Calculated properties

At the DFT (LDA) level, Zn3S2Te (P3m1, no. 156) shows a lattice parameter a of 3.918 Å, a c of 9.621 Å, a density of 5.034 g/cm³ and an average nearest-neighbour interatomic distance of 2.341 Å.
At the DFT-PBE level, LiNaS2 (P6_3/mmc, no. 194) (biaxial ε_∥ = +0.75%, (0001) plane) shows a lattice parameter a of 4.212 Å, a c of 10.48 Å, a density of 1.940 g/cm³, an average nearest-neighbour interatomic distance of 2.458 Å, a minimum first-shell distance around Li of 2.658 Å and a d_max from Li to its first coordination shell of 2.658 Å.
At the DFT-PBEsol level, Pd3Gd (Pm-3m, no. 221) shows a lattice parameter a of 4.075 Å, a density of 11.70 g/cm³, an average nearest-neighbour interatomic distance of 2.881 Å, a minimum first-shell distance around Pd of 2.881 Å and a d_max from Pd to its first coordination shell of 2.881 Å. Experimentally, it has a = 4.085 Å (304 K, X-ray diffraction).
According to DFT-PBE, Cu3Li2F6 (C2/m, no. 12) has a lattice parameter a of 5.918 Å, a unit cell dimension b of 5.539 Å, a c of 8.633 Å, a density of 3.816 g/cm³, an average nearest-neighbour interatomic distance of 1.876 Å and an angle between the a and c axes of the conventional cell of 101.6 degrees.
According to DFT-PBE, Ni9LaMg2 (R-3m, no. 166) has a lattice parameter a of 4.895 Å and a c of 23.68 Å. When it is measured, a = 4.924, c = 23.875 Å (single crystal, single-crystal X-ray diffraction).
At the DFT-PBEsol level, GeSiO4 (P6_3mc, no. 186) shows a lattice parameter a of 5.436 Å, a c of 8.873 Å, a density of 2.409 g/cm³ and an average nearest-neighbour interatomic distance of 1.628 Å.
At the DFT-PBE level, Ni3SO6 (R3, no. 146) (biaxial ε_∥ = +0.75%, (0001) plane) (remark: not the ground state) shows a lattice parameter a of 4.988 Å, a c of 13.39 Å, a density of 5.250 g/cm³, an average nearest-neighbour interatomic distance of 1.811 Å, a minimum first-shell distance around S of 1.637 Å and a d_max from S to its first coordination shell of 1.855 Å.
According to DFT-PBEsol, PbInNb6 (Pm-3, no. 200) has a lattice parameter a of 5.276 Å, a density of 9.943 g/cm³, an average nearest-neighbour interatomic distance of 2.705 Å, a minimum first-shell distance around In of 2.946 Å and a d_max from In to its first coordination shell of 2.946 Å.